RaB₂S₄ (C2/c); r2SCAN+rVV10; crystal density 4.17 g/cm³; E_compound − E_competing phases 42 meV/atom; atomisation energy per atom 4.90 eV/atom
ZnSi₃As₂ (I4̄m2); r2SCAN+D4; enthalpy of formation -0.14 eV/atom
CsCl-type ScRu; r2SCAN+rVV10; enthalpy of formation -0.55 eV/atom [experiment: formation enthalpy = -89 kJ/mol (give or take 0.023, by direct synthesis calorimetry)]
Hf4N3 (R-3m); DFT-PBEsol; line resistivity at 8 nm linewidth and 300 K (square cross-section) 44.8 μΩ cm
MgB2C2 (P-3m1); DFT-r2SCAN; magnetic moment per atom 0.00 μB per atom
AuBe (Pm3̄m); DFT-r2SCAN; enthalpy of formation -0.10 eV/atom
HgF₂ (Fm3̄m); DFT-r2SCAN; enthalpy of formation -1.60 eV/atom [experiment: formation enthalpy = -400 kJ/mol (298 K)]
Li3Ga4 (R3m); isotropic Eliashberg theory in PBEsol; superconducting critical temperature T_c from the isotropic Eliashberg equations 0.2 K